compound  symmetry  theory  volume [Å³/atom]  measured
face-centered cubic palladium  -  rSCAN  14.9  volume = 14.71 Å³/atom (diffraction)
triclinic Zn₄SnSiGe₂N₈  P1  DFT-PBE  12.1  -
orthorhombic NiIrGeSi  Pmm2  DFT-r2SCAN  13.2  -
alpha-cristobalite silicon(IV) oxide  P4₁2₁2  BKS (force field)  13.2  volume = 14.27 Å³/atom (diffraction)
hexagonal ordered Mg₀.₅Zn₀.₅O  P6̄m2  PET-OMat-S (machine-learned potential)  11.6  -
SnGeSi4O12  C2  SevenNet-l3i5 (machine-learned potential)  14.2  -
PbSrHf2O6  P4/mmm  DFT-PBE  14.2  -
tetragonal TiNbCN  P4/mmm  PET-MAD-S 1.6 (machine-learned potential)  10.5  -
monoclinic ZrTi₂VC₂N₂  P2/m  MACE-MPA-0 (machine-learned potential)  10.3  -
RuCuAl4  R-3m  DFT-r2SCAN  16.3  -
Na6O2BrCl  Fm-3m  DFT-PBEsol  18.4  -
Ta4Nb4C5P3  Cm  DFT-PBE  13.4  -